We ran DFT (PBEsol) on a 2D form of ordered W0.5Mo0.5TeSe and found that its E_vac − E_CBM is 3.62 eV. We ran rev-vdW-DF2 on the (10-10) surface plane of trigonal MoCrC2 in P-3m1, no. 164 (d_slab = 7.3 Å) (remark: doubtful: it includes the strain energy of another functional's geometry) and found that its surface energy per unit area is 2.59 J/m^2. When a neutral vacancy on the sulfur sublattice (site 1 of 6) in monoclinic ordered Hg0.5Cd0.5S in Cm, no. 8 (36-atom supercell) is calculated with B3LYP, the computed widest band gap in the vicinity of the Fermi level is 2.305 eV and the computed HOMO-LUMO gap is 2.305 eV. When trigonal MoSi4C5 in P3m1, no. 156 is calculated with AM05 (remark: doubtful: the average over energy may be far from the value at the Fermi level itself, and can even change the other way), the DOS within ~0.4 eV of EF is 0.216 states/eV per atom. We ran SevenNet-l3i5 (machine-learned potential) on rutile-type PdF2 in P42/mnm and found that its formation energy from the elements is -1.13 eV/atom. Measurements on it find a formation enthalpy of -495 kJ/mol (at 298 K, by solution calorimetry). We ran HSE06 hybrid DFT on neutral magnesium on the chlorine site (site 1 of 2) in trigonal Mg3ICl5 in P31m, no. 157 (27-atom supercell) and found that its computed widest band gap in the vicinity of the Fermi level is 2.107 eV, its computed HOMO-LUMO gap is 1.240 eV, its cell spin magnetic moment is 1 μ_B and its largest on-site spin moment is 0.060 μ_B. When the (100) surface plane of monoclinic ordered NiGe0.5Si0.5 in P21, no. 4 (d_slab = 18.2 Å) is calculated with DFT (PBE), the computed band gap is 0.00 eV. When trigonal ordered ZrSe0.5Te1.5 in P3m1, no. 156 is calculated with DFT-LDA, the DOS within ~0.4 eV of EF is 0.494 states/eV per atom. We ran DFT (PBE) on the (11-20) surface plane of trigonal CaCd2P2 in P-3m1, no. 164 (d_slab = 6.5 Å) and found that its computed smallest direct gap is 0.465 eV. When bulk CaCd2P2 (P-3m1) is measured, the band gap is 1.58 eV (powder, photoluminescence). When a neutral Te vacancy (6-fold site) in a sheet of GeIn2Te4 (28-atom cell) is calculated with r2SCAN meta-GGA, the vertical distance between the top and bottom atoms is 10.95 Å. We ran PET-MAD-S 1.6+D3(BJ) (machine-learned potential) on W4S7Te in Cm and found that its average volume per atom is 19.1 Å^3/atom. When Li4Zn4As3P in P-43m is calculated with DFT-LDA (remark: doubtful), the static dielectric constant is 16.7. We ran DFT-LDA on the (11-20) surface plane of trigonal TaWN2 in P3m1, no. 156 (d_slab = 4.5 Å) (remark: doubtful: it includes the strain energy of another functional's geometry) and found that its surface energy per unit area is 1.89 J/m^2. We ran DFT (PBEsol) on rhombohedral KRbSn2O3 in R-3m, no. 166 (remark: doubtful: the cell and its end members may not have kept one structure) and found that its enthalpy of mixing ΔH_mix from the R-3m end members Rb2Sn2O3 and K2Sn2O3 is 2.157 meV atom⁻¹. We ran r2SCAN meta-GGA on a 2D form of ordered InTe0.5Se0.375S0.125 (remark: doubtful) and found that its E_vac − E_CBM is 3.97 eV. When a neutral vacancy on the sulfur sublattice in trigonal ordered SnS0.5SeTe0.5 in P3m1, no. 156 (24-atom supercell) is calculated with PBE+D3(BJ), the DOS within ~0.4 eV of EF is 0.240 states/eV per atom. When rock-salt SrTe in Fm-3m is calculated with WC, the B0 is 36 GPa. Experimentally, it has a bulk modulus of 40 GPa (powder, high-pressure X-ray diffraction). When tetragonal BaSrScNbO6 in P4/nmm, no. 129 is calculated with DFT (PBE) (remark: doubtful), the mh* (harmonic average over directions) is 1.535 mₑ. We ran DFT (PBEsol) on titanium replacing indium in rhombohedral InBP2 in R3m, no. 160 (site fraction 1/7) and found that its substitutional energy is -2.60 eV. When the (10-10) surface plane of breithauptite (nickel antimonide) in P63/mmc, no. 194 (d_slab = 10.3 Å) is calculated with DFT-LDA, the surface energy per unit area is 1.27 J/m^2. When the (001) surface plane of copper (Cu) (d_slab = 14.3 Å) is calculated with PET-OMAD-S (machine-learned potential), the surface energy per unit area is 1.88 J/m^2. As measured, Cu (Fm-3m) has a mean surface energy of 1.6 J/m² (just below melting point, approximate). When the (11-20) surface plane of rhombohedral ordered Cd0.5Hg0.5S0.5Se0.5 in R3m, no. 160 (d_slab = 6.4 Å) is calculated with PBE+D3, the E_vac − E_CBM is 4.27 eV. When orthorhombic Ru3RhCo2Al6 in Cmmm, no. 65 is calculated with LAK, the DOS within ~0.4 eV of EF is 0.437 states/eV per atom. When LaYAl2O6 in R32 is calculated with DFT (PBE), the average volume per atom is 10.9 Å^3/atom.